1. rock-salt europium(II) selenide: r²SCAN+rVV10 volume 28 Å³/atom [experimental value: volume = 29.66 Å³/atom (diffraction)]
2. gallium orthotantalate (space group Cmmm): PBEsol volume 11 Å³/atom
3. ZnAl₃ZrN₅ (space group R3m): HSE06 volume 11 Å³/atom
4. Cs₂TlF₅ (space group C2/m): r2SCAN volume 21 Å³/atom
5. CmB₁₂ (space group Fm3̄m): r2SCAN volume 8 Å³/atom
6. InTaF₆ (space group Fm3̄m): HSE06 volume 27 Å³/atom
7. RbPdCl₃ (space group Pm3̄m): r²SCAN+rVV10 volume 24 Å³/atom
8. GeSi₂O₆ (space group I4̄2m): r2SCAN volume 19 Å³/atom